Formula  Space group  System  expt.  Functional  Result
chalcopyrite copper gallium telluride  -  -  -  r²SCAN+rVV10  average volume per atom 26.9 Å^3/atom
CrCuCl₃  R3̄c  -  -  PBE  average volume per atom 20.5 Å^3/atom
Th3Ir2AuAl3  P-62m  no spin  -  r2SCAN  G 53 GPa; Young's modulus (Y) 140 GPa
HfTaB4  Immm  -  -  r2SCAN  total magnetic moment per atom 0.00 μ_B/atom
CoFeHf  Imma  -  -  r2SCAN  average volume per atom 14.1 Å^3/atom
Hf2ReFe  Fm-3m  -  -  r2SCAN  ρ_calc 14.75 g/cm3; cohesive energy E_c 6.45 eV per atom; density of states at the Fermi level 0.816 per eV per atom
calcium tantalum oxynitride  Cc  -  -  HSE06  total magnetic moment per atom 0.00 μ_B/atom
potassium beryllium fluoroborate  R32  gap: HSE06  -  the Bethe-Salpeter equation (on r²SCAN's bands)  BSE binding energy of the lowest singlet exciton 1.423 eV; singlet–triplet energy gap ΔE_ST 753.4 meV
NiCaGe₃  I4mm  -  -  r2SCAN  calculated E_gap 0.00 eV
LuCrO3  Pnma  -  -  r²SCAN+U  ρ_calc 8.58 g/cm3; formation energy with respect to competing phases -33 meV/atom
ordered GeSe₀.₅S₀.₅  P2₁/m  -  GeSe0.5S0.5 (alloy, Pnma): band gap = 1.28 eV (optical absorption)  HSE06  calculated E_gap 1.54 eV
TiMn₂O₅  Cmcm  -  -  r²SCAN+U  calculated E_gap 0.67 eV
Sn₃TlAuCs₄  Cc  -  -  r2SCAN  average volume per atom 43.7 Å^3/atom
GdXeBr₃  I4₁32  -  -  r²SCAN+rVV10  heat of formation -1.70 eV per atom
CrCsSe₂  R3̄m  -  -  PBE  heat of formation -0.76 eV per atom
rubidium hexaiodopalladate  Fm3̄m  -  -  PBE  total magnetic moment per atom 0.00 μ_B/atom